Simulation summary

Task: estimate the PBEsol result for SiO2 (Ima2) (+1.5% uniaxial strain along [100]).
Answer: lattice constant c 5.135 angstrom, mass per unit volume 1.825 g cm⁻³, ⟨dNN⟩ 1.616 angstrom, minimum first-shell distance around O 1.610 angstrom and maximum distance from O to its first-shell neighbors 1.626 angstrom
When unstrained SiO2 (amorphous, fused quartz glass) is measured, the density is 2.2 g/cm³ (293 K).

Q: What does PBE+U give for Fe3AsO7 (R3m) (AFM stacking of FM (0001) layers)?
A: The theoretical electronic band gap is 2.47 eV.

Q: What does MACE-MPA-0 (machine-learned potential) give for Zn2CdCuO4 (Pm)?
A: The lowest optical-branch frequency at the BZ center (negative for an imaginary mode) is 62.01 cm-1.

Q: What does LDA give for TaZrBaNaO6 (F-43m) (remark: without LO-TO splitting)?
A: The highest Γ-point phonon frequency is 894 cm-1.

Q: What does PET-OMat-S (machine-learned potential) give for SiGe (R-3m) (+3% biaxial strain in the (10-10) plane, other dimensions held)?
A: The lowest optical-branch frequency at the BZ center (negative for an imaginary mode) is 87.15 cm-1.

Task: estimate the PBEsol result for β-magnesium silicide.
Answer: V/N 21.1 Å³/atom
In the lab, it shows a volume of 21.22 Å³/atom (diffraction).

Q: What does PBE give for calcium zirconate (P4mm)?
A: The mass per unit volume is 4.082 g cm⁻³, the ⟨dNN⟩ is 2.095 angstrom, the lattice constant a is 4.052 angstrom and the mean Ca-site bond distance (CN = 4) is 2.402 angstrom.
In experiments on CaZrO3 (perovskite type, Pnma), the density is 4.621 g/cm³ (X-ray cell volume).

Q: What does r2SCAN+rVV10 give for Sb4SeTe5 (Cm) (under an applied pressure of 8 GPa)?
A: The V/N is 26.9 Å³/atom.

Task: estimate the WC result for CoCuAgPt (Pmmm).
Answer: mean density of states in a window of roughly ±0.2 eV centred on EF 1.303 states/eV per atom, average Fermi velocity 2.303 10⁵ m/s, electron spin polarization in an energy window around EF -74.91 % and max. atomic spin moment ms 1.920 μB

Q: What does WC give for VRuO4 (Cmmm) (under an applied pressure of 5 GPa)?
A: The mean density of states in a window of roughly ±0.2 eV centred on EF is 0.613 states/eV per atom.

Task: estimate the PBE result for PdMn (Pm-3m) (remark: not the ground state; doubtful).
Answer: electron spin polarization in an energy window around EF -38.60 %

Task: estimate the PBE+U result for Ni3VCu4O8 (R-3m).
Answer: total magnetic moment per atom 0.31 μB per atom

Task: estimate the optB88-vdW result for SnTaS4 (P-6m2).
Answer: V/N 21.3 Å³/atom

Task: estimate the PBE result for a 2D form of ReSeTe.
Answer: mean density of states in a window of roughly ±0.2 eV centred on EF 0.329 states/eV per atom

Q: What does PBE give for Ni3Pt3FeCr (P-4m2)?
A: The mass per unit volume is 13.69 g cm⁻³, the ⟨dNN⟩ is 2.602 angstrom, the lattice constant a is 3.742 angstrom, the lattice constant c is 7.529 angstrom and the mean Cr-site bond distance (CN = 12) is 2.696 angstrom.

Task: estimate the LDA result for Hf4CN3 (C2/m) (C2/m configuration 2 prior to optimization).
Answer: mean density of states in a window of roughly ±0.4 eV centred on EF 0.249 states/eV per atom

Q: What does PBE give for GeSi2 (C2/m) (-3% (001) biaxial strain) (remark: doubtful: the gap is so narrow that the bands may be crossed or inverted)?
A: The theoretical lowest direct band-gap energy E_dir is 0.317 eV.

Q: What does PBE give for AlInCu2O4 (P2/m)?
A: The V/N is 12.2 Å³/atom.

Q: What does LDA give for Ti4S5Se3 (P3m1) (P3m1 order with 15% unlike pairs)?
A: The mean density of states in a window of roughly ±0.4 eV centred on EF is 0.446 states/eV per atom.

Task: estimate the LDA result for a 2D form of WNbS2Se2 (under an in-plane biaxial strain of +0.75%) (remark: doubtful).
Answer: E_vac − EF 6.04 eV

Task: estimate the mBJ result for Sn2Ba3 (P4_32_12) (uniaxial [001] strain of -1.5%) (remark: doubtful: the k-points may have missed a band edge, or a crossing of bands).
Answer: electron band mass 1.05 m_e

Q: What does rVV10 give for NbScGe2F6 (Amm2) (at the lattice parameters of ScNbSn2F6) (remark: doubtful)?
A: The mean density of states in a window of roughly ±0.2 eV centred on EF is 0.380 states/eV per atom.

Q: What does PBEsol give for hcp Ru (P63/mmc) (at 6 GPa) (remark: without LO-TO splitting)?
A: The highest Γ-point phonon frequency is 279 cm-1.

Q: What does PBE give for a 2D form of molybdenum diselenide?
A: The ionization energy is 5.29 eV.

Q: What does RPBE give for a 2D form of tungsten ditelluride (εyy = +1.6%, other strain components zero, y in-plane and ⊥ shortest lattice vector)?
A: The ionization energy is 4.59 eV.

Q: What does PBE give for Ru2CaPbO6 (I-42m)?
A: The formation enthalpy is -1.37 eV atom⁻¹.

Q: What does CHGNet 0.3.0 (machine-learned potential) give for FeRuV2 (P4/mmm) (-0.8% (100) biaxial strain)?
A: The energy relative to the unstrained structure is 0.566 meV per atom and the ⟨σ∥⟩ (tension positive) is -0.685 GPa.

Q: What does PBE+U give for cesium lithium chromate (F-43m)?
A: The Hill-averaged Poisson ratio is 0.341, the isotropic aggregate VP is 4.103 km s⁻¹, the aggregate shear-wave velocity VS is 2.017 km s⁻¹ and the θD from the mean sound velocity is 249.0 K.

Task: estimate the PBE+D3(BJ) result for Ta2PAsS6 (Cm).
Answer: mean Ta-site bond distance (CN = 6) 2.512 angstrom

Task: estimate the SevenNet-0 (machine-learned potential) result for RuNi6Al (P4/mmm).
Answer: lowest optical-branch frequency at the BZ center (negative for an imaginary mode) 127.8 cm-1

Task: estimate the PBEsol result for InGa2AlSb4 (R3m).
Answer: G_VRH 26.43 GPa, E_VRH 67.25 GPa, elastic stiffness constant C11 87.46 GPa, elastic stiffness constant C12 31.50 GPa, elastic stiffness constant C13 27.08 GPa and elastic stiffness constant C33 96.42 GPa

Q: What does PBEsol give for TiZrSrBaO6 (Pmm2) (uniaxial [001] strain of -0.8%)?
A: The lattice constant a is 4.072 angstrom, the unit-cell edge length b is 5.721 angstrom, the lattice constant c is 5.674 angstrom, the mass per unit volume is 5.780 g cm⁻³, the ⟨dNN⟩ is 2.148 angstrom and the minimum first-shell distance around O is 1.945 angstrom.